## BaCo2As2 (barium cobalt arsenide) [I4/mmm], (001) in-plane biaxial strain of +4.5%, no out-of-plane cell relaxation
GGA-PBEsol results
calculated E_gap: 0.00 eV
expt.: unstrained BaCo2As2 (I4/mmm): band gap = 0 eV (a metal, no gap)

## NbVN2 (niobium vanadium nitride) [P-6m2]
GGA-PBEsol results
mass density: 7.466 g/cc
nearest-neighbor distance averaged over all atoms: 2.109 angstrom

## Sr2HfZrO6 (strontium hafnium zirconium oxide) [P4/mmm], at p = 5 GPa
BLYP results
calculated direct band gap: 3.828 eV

## AuBSi [P6_3/mmc]
GGA-PBE results
remark: doubtful: it includes the strain energy of another functional's geometry
ΔHf: 0.48 eV per atom

## GaZnPS [R3m], (0001) in-plane biaxial strain of -0.5%
SevenNet-l3i5 (machine-learned potential) results
average volume per atom: 20.5 Å³ per atom

## BaEuNi4P4 (barium europium nickel phosphide) [C2/m]
GGA-PBEsol results
shortest bond length from P to its first coordination sphere: 2.191 angstrom
d_max from P to its first coordination shell: 2.282 angstrom

## TiMo2NbCo8 [P3m1]
SevenNet-l3i5 (machine-learned potential) results
ΔHf: -0.20 eV per atom

## Heusler Co2MnSb [Fm-3m]
GGA-PBE results
net spin moment: 1.48 Bohr magnetons per atom

## copper indium sulfide (CuInS2) [P6_3/mmc]
r²SCAN+D4 results
average volume per atom: 22.5 Å³ per atom
expt.: CuInS2 (I-42d): volume = 21.22 Å³/atom (diffraction)

## intermetallic TiTa2MoCo8 [P3m1]
GGA-PBEsol results
average volume per atom: 11.9 Å³ per atom

## WMoSe4 [P-6m2], +1.2% biaxial strain in the (0001) plane
rev-vdW-DF2 results
harmonic mean of the directional hole effective masses: 0.864 m0
energy difference ΔE with respect to the unstrained lattice: 3.952 meV/atom
⟨σ∥⟩ (tension positive): 2.469 GPa

## Li2H2SeO5 [P2_1], under uniaxial strain of -2.4% in the [001] direction
GGA-PBEsol results
lattice parameter a: 5.659 angstrom
unit cell dimension b: 4.964 angstrom
c: 8.246 angstrom
mass density: 2.612 g/cc
nearest-neighbor distance averaged over all atoms: 1.513 angstrom
shortest bond length from H to its first coordination sphere: 0.992 angstrom
expt.: Li2H2SeO5 (P21): a = 5.586, b = 5.009, c = 8.435 Å (single crystal, 100 K, single-crystal X-ray diffraction, on the paper's own axes); unstrained Li2H2SeO5 (monoclinic, P21): density = 2.56 g/cm³

## Na3CaLuSe4 [P-43m]
GGA-PBEsol results
mass density: 3.750 g/cc
nearest-neighbor distance averaged over all atoms: 2.757 angstrom
lattice parameter a: 6.428 angstrom
average nearest-neighbor distance at the 4-coordinate Lu site: 2.704 angstrom

## TaMoSe4 (tantalum molybdenum selenide) [P-6m2]
PBE+D3(BJ) results
remark: without LO-TO splitting
highest optical phonon frequency at Γ: 335 cm-1

## HgZnS2 (mercury zinc sulfide) [P3m1], +3% uniaxial deformation along [11-20], cell otherwise fixed
Stillinger-Weber (force field) results
lowest zone-center optical phonon frequency (negative if imaginary): 67.53 cm-1

## Ba2Ag2PBi [P-6m2]
PBE+D3 results
calculated E_gap: 0.00 eV